How well do first-principles methods describe HfGe (Pnma)?

### Band gap
| source | value | notes |
|---|---|---|
| PBEsol | 0.00 eV | calculated |
| WC | 0.00 eV | calculated |
| LDA | 0.00 eV | calculated |
| r²SCAN | 0.00 eV | calculated |
| v2-sregTM | 0.00 eV | calculated |
| AM05 | 0.00 eV | calculated |
| BLYP | 0.00 eV | calculated |
| r2SCAN+D3(BJ) | 0.00 eV | calculated |
| optB88-vdW | 0.00 eV | calculated |
| SCAN+rVV10 | 0.00 eV | calculated |
| HSE06 | 0.00 eV | calculated |
| vdW-DF3-opt1 | 0.00 eV | calculated |
| SCAN | 0.00 eV | calculated |
| OFR2 | 0.00 eV | calculated |
| lab | 0 eV | metallic, no gap |